DFT results

crystal & space group & case & method & remark & result & expt. \\
\hline
RhMgCa$_2$O$_6$ & R$\bar{3}$ & biaxial ε$_∥$ = -3.6%, (0001) plane & HSE06 & not the ground state & largest local magnetic moment (spin contribution) 1.579 Bohr magnetons & - \\
MnNaO$_2$ & P2/c & - & r2SCAN & - & largest local magnetic moment (spin contribution) 3.618 Bohr magnetons & MnNaO2 (C2/m): ordered moment = 2.92 μB (for Mn, neutron powder diffraction) \\
VMgN$_2$ & R$\bar{3}$m & collinear AFM, moments changing sign from one (10$\bar{1}$1) plane to the next & HSE06 & doubtful: the cells may be in different spin or electronic states, so their differences needn't come from the stated change & largest local magnetic moment (spin contribution) 0.780 Bohr magnetons & - \\
C$_{14}$H$_{12}$CoN$_2$O$_{10}$ & P$\bar{1}$ & P = 8 GPa & SCAN & - & largest local magnetic moment (spin contribution) 0.000 Bohr magnetons & - \\
Ni$_{15}$Mn & Pm$\bar{3}$m & at the lattice parameters of MnFe$_{15}$ & r2SCAN & doubtful: a control may not isolate what it is meant to, or may not be quite as described & largest local magnetic moment (spin contribution) 3.835 Bohr magnetons & - \\
PuBr$_3$ & P6$_3$/m & - & r2SCAN & - & largest local magnetic moment (spin contribution) 5.042 Bohr magnetons & - \\
ZnMnF$_4$ & Pnc2 & - & r2SCANh & not the ground state & largest local magnetic moment (spin contribution) 4.441 Bohr magnetons & - \\
MoF$_3$ & Pm$\bar{3}$m & - & r2SCAN+SOC & - & largest local magnetic moment (spin contribution) 2.592 Bohr magnetons; largest orbital moment magnitude on any atom 0.076 Bohr magnetons & MoF3 (rhombohedral VF3 type, R-3c): ordered moment = 3 μB (for Mo, approximate, neutron diffraction) \\
Co$_3$CaSiGe$_3$O$_{12}$ & R$\bar{3}$ & - & HSE06 & - & largest local magnetic moment (spin contribution) 2.676 Bohr magnetons & - \\
MnHgF$_6$ & C2/m & - & LAK & - & largest local magnetic moment (spin contribution) 2.794 Bohr magnetons & - \\
FeSbO4 & I41md & -1.2% biaxial strain in the (001) plane & r2SCAN & doubtful: the result may have an error that comes from the set-up or the analysis & largest local magnetic moment (spin contribution) 3.993 Bohr magnetons & - \\
ErRbS$_2$ & R$\bar{3}$m & P = 6 GPa & PBEsol & - & largest local magnetic moment (spin contribution) 2.726 Bohr magnetons & - \\
MnCa$_2$Br$_6$ & R$\bar{3}$ & - & Hartree-Fock & - & largest local magnetic moment (spin contribution) 4.742 Bohr magnetons & - \\
TaFeSr$_2$O$_6$ & Fm$\bar{3}$m & - & MS0 & - & largest local magnetic moment (spin contribution) 4.171 Bohr magnetons & - \\
SrRuTeO6 & P312 & -2.25% biaxial strain in the (0001) plane, other dimensions held & HSE06 & - & largest local magnetic moment (spin contribution) 1.314 Bohr magnetons; strain energy per atom 16.59 meV atom⁻¹; half-trace of the in-plane stress tensor (compression negative) -8.746 GPa & - \\
Mo2TiVO8 & Cmmm & - & HISS & not the ground state & largest local magnetic moment (spin contribution) 1.581 Bohr magnetons & - \\